MACE-MPA-0 (machine-learned potential) run on LaSc2NC2 (P-3m1, #164) finished: lowest optical phonon at the zone centre (negative if imaginary) = 63.71 cm⁻¹
HSEsol run on ZnAl2SnO6 (P-3m1, #164) finished: theoretical band gap = 0.6 eV
DFT (LDA) run on wurtzite MgTe (P63mc), +1.5% biaxial strain in the (0001) plane finished: volume = 33 Å³ per atom [measured: unstrained MgTe (P63mc): volume 33.00 Å³/atom (diffraction)]
PET-OMat-S (machine-learned potential) run on SrRu3Ga2 (P6/mmm, #191) finished: lowest optical phonon at the zone centre (negative if imaginary) = -97.73 cm⁻¹
SevenNet-0 (machine-learned potential) run on Mn3FeRh2 (P4/mmm, #123) (remark: without LO-TO splitting) finished: highest zone-center phonon frequency = 322 cm⁻¹
hybrid DFT (HSE06) run on MnCu2Sb (Fm-3m) finished: net magnetic moment = 1.1 μB per atom
r²SCAN+rVV10 run on ZrNi2B2 (I4/mmm, #139) finished: theoretical band gap = 0.0 eV
vdW-DF2 run on SrCa3S4 (P4/mmm), +1.5% uniaxial strain along [110], other dimensions held finished: theoretical smallest direct gap = 2.588 eV